First-principles data

When spinel cadmium selenochromite is calculated with r2SCAN+U, the volume is 23 Å3/atom. When it is measured, the volume is 22.12 Å³/atom (diffraction).